First-principles data

PET-OMat-S (machine-learned potential) run on monoclinic Nb6C5, +1.5% (010) biaxial strain finished: atomic volume = 12.7 Å³ per atom [measured: unstrained Nb6C5 (C2/m): volume = 12.00 Å³/atom (diffraction)]
MACE-MPA-0 (machine-learned potential) run on Zr3HfO8 (R-3m) finished: atomic volume = 11.3 Å³ per atom
revPBE run on NbAlO4 (P-4m2, tetragonal) (remark: doubtful) finished: directionally averaged hole effective mass (harmonic mean) = 1.067 m₀
DFT-LDA run on TaAs (I41md) finished: lattice constant a = 3.414 Å, cell length c = 11.54 Å, theoretical density = 12.63 g/cc, average nearest-neighbor distance ⟨d_NN⟩ = 2.584 Å [measured: a = 3.437, c = 11.656 Å (NbAs type)]